Simulation summary

formula & symmetry & system & method & remark & atomic volume [Å^3/atom] & observed \\
\hline
TiAgZnSn & P4mm, No. 99 & - & optB86b-vdW & - & 17.9 & - \\
BaMoO$_{6}$P & P312, no. 149 & - & rMS-RPBEl & not the ground state & 14.1 & - \\
K4HgSb2 & R-3m & - & r2SCAN & - & 44.5 & - \\
Be$_{3}$Hg$_{5}$S$_{6}$Se$_{2}$ & P3m1, No. 156 & - & HSE06 & - & 22.1 & - \\
ScAlN$_{2}$ & P4/mmm, No. 123 & -1.2% (001) biaxial strain & PBEsol & - & 9.8 & - \\
Cd$_{2}$Zn$_{3}$S$_{3}$Se$_{2}$ & Imm2, No. 44 & - & optB88-vdW & - & 23.6 & - \\
LaZnAl$_{2}$Si & Fmm2, No. 42 & - & optB88-vdW & - & 19.6 & - \\
ZrPtSn & F$\bar{4}$3m, No. 216 & - & PET-OMAD-S (machine-learned potential) & - & 21.2 & - \\
InGa$_{5}$P$_{6}$ & P3m1, No. 156 & - & HSE06 & - & 21.3 & - \\
Ti2SiN & R3m & - & SevenNet-l3i5 (machine-learned potential) & - & 12.5 & - \\
Ti$_{3}$Ir$_{2}$PdAl$_{3}$ & P$\bar{6}$2m, No. 189 & - & PBEsol & - & 15.0 & - \\
Ti$_{3}$InB$_{4}$ & Pmmm, No. 47 & - & HSE06 & - & 10.9 & - \\
Ta$_{4}$FeCo & I422, No. 97 & - & HSE06 & - & 15.3 & - \\
Ti$_{2}$Sn & P6$_{3}$/mmc, No. 194 & at 4 gigapascals & PBEsol & - & 17.2 & Ti2Sn (P63/mmc) at ambient pressure: volume 17.81 Å³/atom (diffraction) \\
Pb$_{2}$SnNbO$_{6}$ & R3m, No. 160 & - & r2SCAN+rVV10 & - & 13.8 & - \\
Pt$_{8}$NiAu & P4/m, No. 83 & - & HISS & doubtful & 15.1 & - \\
RuCo2Si3 & P4/mmm & - & LDA & - & 10.8 & - \\
HfMo$_{2}$NbN$_{4}$ & Pmm2, No. 25 & - & PET-OMat-S (machine-learned potential) & - & 10.6 & - \\
Ba$_{3}$SnS$_{4}$ & Pmm2, No. 25 & at 4 gigapascals & HSE06 & - & 27.7 & - \\
Zr$_{4}$CN$_{3}$ & R$\bar{3}$m, No. 166 & - & r2SCAN & - & 12.3 & - \\
TiNb$_{2}$Ir$_{9}$ & P$\bar{3}$m1, No. 164 & - & PBEsol & - & 14.5 & - \\
Sc$_{2}$NbAlC & P4/mmm, No. 123 & - & MS1 & - & 17.3 & - \\
In$_{5}$NAs$_{4}$ & Imm2, No. 44 & - & SCAN+rVV10 & - & 24.9 & - \\
La$_{4}$Cu$_{3}$Ge & Pmm2, No. 25 & +2.4% (001) biaxial strain & r2SCAN & - & 25.5 & - \\
wurtzite AlAs & P6$_{3}$mc, No. 186 & -2.4% strain applied along the [0001] axis & r2SCAN & - & 22.5 & unstrained AlAs (F-43m): volume 22.67 Å³/atom (diffraction) \\
NbMoAs$_{2}$ & Imm2, No. 44 & - & r2SCAN & - & 16.8 & - \\
AuSnSb & P3m1, No. 156 & at 1.5 gigapascals & HSE06 & - & 24.3 & - \\
AuSnIn$_{2}$ & Pm, No. 6 & - & PBEsol & - & 24.3 & - \\
InGaN$_{2}$ & R$\bar{3}$m, No. 166 & +0.8% (10$\bar{1}$0) biaxial strain & r2SCAN & - & 11.1 & - \\
GaAs2 & Pa-3 & - & PET-OMAD-S (machine-learned potential) & - & 20.1 & - \\
ZrSn2S4Se2 & Cm & -0.75% biaxial strain in the (010) plane & LDA & - & 22.5 & - \\
PtMn & P4/mmm & - & optB88-vdW & - & 14.6 & volume 13.79 Å³/atom (diffraction) \\